Ga2AlBP4 in P3m1; DFT (PBEsol); calculated density 3.474 g/cm³; avg. NN distance r$_{NN}$ 2.210 Å; cell parameter a 3.673 Å; c 12.32 Å; average distance from the P site to its first coordination shell 2.264 Å
zirconium nickel tin in #216, fixed ZrPtSn cell; DFT (PBEsol); maximum site-projected spin moment 0.000 Bohr magnetons; Poisson's ratio (Voigt–Reuss–Hill average) 0.188; speed of sound (longitudinal, polycrystalline) 4.570 km s⁻¹; polycrystalline transverse sound velocity 2.832 km s⁻¹; θ$_{D}$ from the mean sound velocity 335.9 K [measured: unstrained ZrNiSn (F-43m): Debye temperature 398 K (from elastic constants, speeds of sound); unstrained ZrNiSn (half-Heusler, F-43m): Poisson's ratio 0.249 (polycrystal, RUS)]
hexagonal cadmium telluride, initial space group Cmc21; DFT (PBEsol); formation enthalpy -0.38 eV atom⁻¹ [measured: CdTe (β, F-43m): formation enthalpy -100 kJ/mol]
CSiO$_{4}$ in #20; DFT (PBEsol); volume 10.2 Å^3/atom
BiAsSe$_{2}$Te, atomically thin sheet; HSE06@PBE (remark: doubtful); electron affinity χ 4.72 eV
NbAsBr in #156; rev-vdW-DF2; formation enthalpy -0.48 eV atom⁻¹
TaMoSb2Cl2 in P-6m2; r2SCAN+rVV10; average DOS within approximately ±0.2 eV of the Fermi level 0.571 states/eV per atom
germanium in #194; WC+SOC; average DOS within approximately ±0.2 eV of the Fermi level 0.444 states/eV per atom
Cd4S3Se in P3m1; DFT (PBEsol) (remark: doubtful); static k value 10.3
HfZrTi$_{2}$Se$_{8}$ in #38; DFT (PBE); calculated density 6.031 g/cm³; avg. NN distance r$_{NN}$ 2.628 Å; cell parameter a 4.605 Å; lattice constant b 8.996 Å; c 13.26 Å; average Se-site bond length (2 nearest neighbors) 2.634 Å
MoCo$_{2}$Ge in #225; DFT (PBEsol) (remark: doubtful); volume 12.3 Å^3/atom
Sn$_{2}$Pb$_{3}$Si$_{3}$ in #156; MACE-MPA-0 (machine-learned potential) (remark: without LO-TO splitting); highest-frequency Γ mode without LO–TO splitting 331 cm-1
sulfur in #152; DFT (PBE) (remark: doubtful: it relaxed to a cell whose proportions differ from the given one's by over 8%); CBM effective mass 1.43 m₀
BaMnGe2 in I4/mmm; DFT (PBEsol); calculated band gap E$_{g}$ 0.00 eV
VCr2AlO6 in R3, +2% biaxial strain in the (0001) plane; DFT (PBE) (remark: not the ground state); maximum site-projected spin moment 2.471 Bohr magnetons; strain energy per atom 9.142 meV/atom; average in-plane normal stress (+ tensile, − compressive) 7.406 GPa
TaIrCo2 in P4/mmm, at 15 GPa; PBEsol+SOC; average DOS within approximately ±0.2 eV of the Fermi level 0.755 states/eV per atom; mean Fermi speed 3.238 10⁵ m/s